With DFT (LDA), we obtain for CrPd5P (P4/mmm) a density of states within about 0.4 eV of the Fermi level of 0.704 states/eV per atom, a spin polarisation near the Fermi level of 71.98 % and a largest spin moment on one atom of 3.266 μB.
With DFT-PBEsol, we obtain for a neutral V vacancy in a sheet of VCdI4 (36-atom cell) a calculated widest gap near the Fermi level of 0.654 eV and a calculated gap between filled and empty levels of 0.000 eV.
Calculations on a sheet of TlNbOBr4 (C2) (2 layers) with hybrid DFT (HSE06) yield an electron affinity of 5.25 eV.
Calculations on a substitutional cerium impurity at the hafnium site (CeHf) in monoclinic HfO2 (P21/c) (1 out of 8) with r2SCAN+rVV10 (remark: doubtful: it includes the strain energy of another functional's geometry) yield a substitution energy of 1.19 eV.
With PET-OMat-S (machine-learned potential), we obtain for SrAu2AgAl2 (P-3m1) (remark: without LO-TO splitting) a top optical phonon of 256 cm⁻¹.
Measurements on Ba2BiTaO6 (R-3) find a band gap of 3.2 eV (film, 40 nm, optical absorption). With DFT (r2SCAN), we obtain for a substitutional zirconium impurity at the bismuth site (ZrBi) in rhombohedral Ba2BiTaO6 (1 out of 4) a calculated widest gap near the Fermi level of 2.633 eV and a calculated gap between filled and empty levels of 0.000 eV.
Calculations on Pb substituting for In (site 3 of 5) in In5P2Sb3 (Cm) (1 in 15) with r2SCANh (remark: doubtful) yield a net spin moment of the cell of 1 μB and a largest spin moment on one atom of 0.059 μB.
Calculations on Ge substituting for B (site 2 of 2) in NiB4O7 (Cmcm) (12.5% Ge) with PBE0-1/3 (remark: doubtful) yield a calculated widest gap near the Fermi level of 2.245 eV and a calculated gap between filled and empty levels of 2.245 eV.
With DFT-PBEsol, we obtain for a substitutional gadolinium impurity at the barium site (GdBa) in Ba2Nb5O9 (P4/mmm) (1 out of 4) a density of states within about 0.4 eV of the Fermi level of 0.464 states/eV per atom, a spin polarisation near the Fermi level of -47.59 %, a net spin moment of the cell of 6.704 μB and a largest spin moment on one atom of 6.662 μB.
With MS-B86bl, we obtain for Na5H4F(110) surface (C2/m) (film thickness 9.5 Å) an ionization potential of 4.18 eV.
Calculations on a neutral Cu interstitial in NaAlPH (P63mc) (72-atom cell) with DD-r2SCANH (remark: doubtful: the k-mesh, or the interpolation on it, may be too coarse) yield a calculated widest gap near the Fermi level of 2.843 eV.
With hybrid DFT (HSE06), we obtain for Zn2CuAg (Imma) a volume of 14.7 Å³ per atom.
With r2SCAN+rVV10, we obtain for a neutral gold-on-indium antisite defect (AuIn) (next to 1 Ag, 1 Au, 3 In and 4 Ni) in Ni4AuAgIn6 (P2/m) (supercell size: 36 atoms, reference: pure elements) a defect formation energy of 0.57 eV.
With DFT-PBEsol, we obtain for Al2BPAs2(11-20) surface (P3m1) (film thickness 3.7 Å) a mean distance to the nearest neighbour of 2.165 Å, a distance between the film's outermost nuclei of 2.598 Å and a shortest distance between two atoms of 1.880 Å.
With DFT (r2SCAN), we obtain for a substitutional scandium impurity at the calcium site (ScCa) in Ca3UO6 (R-3) (1 out of 12) a net spin moment of the cell of 1 μB and a largest spin moment on one atom of 0.384 μB.
Calculations on the (100) surface of MnNi2Zn (I4/mmm) (7.5 Å film) with DFT (r2SCAN) yield a net moment of 1.15 μB per atom.
With MS-B86bl, we obtain for AgInBi (F-43m) a density of states within about 0.4 eV of the Fermi level of 0.518 states/eV per atom.
Calculations on a neutral hydrogen interstitial defect (H_i) in Y2ZrPd9 (P4/mmm) (24-atom supercell) with HSE12s yield a density of states within about 0.4 eV of the Fermi level of 0.158 states/eV per atom.
With DFT-PBEsol, we obtain for Ca4SnGeTe6 (C2/m) an energy of formation of -1.13 eV per atom.
Calculations on a neutral native tungsten interstitial (W_i) in CuInW2O8 (P2) (supercell size: 24 atoms, reference: pure elements) with hybrid DFT (HSE06) (remark: doubtful) yield a defect formation energy of 4.05 eV.
With GAM, we obtain for Ag6ZnGa5(010) surface (C2/m) (film thickness 8.7 Å) (remark: doubtful: it includes the strain energy of another functional's geometry) a surface energy of 0.68 J/m².
With hybrid DFT (HSE06), we obtain for In2Sn2BiSb (Pm) a density of states within about 0.4 eV of the Fermi level of 0.349 states/eV per atom.
Calculations on a neutral iridium vacancy (VIr) in UIrGa5 (P4/mmm) (supercell size: 28 atoms, reference: pure elements) with DFT-PBEsol (remark: doubtful: the cells may be in different spin or electronic states, so their differences needn't come from the stated change) yield a defect formation energy of 2.62 eV.
With DFT (LDA), we obtain for TiVGe(001) surface (I4/mmm) (film thickness 13.8 Å) a density of states within about 0.2 eV of the Fermi level of 0.835 states/eV per atom.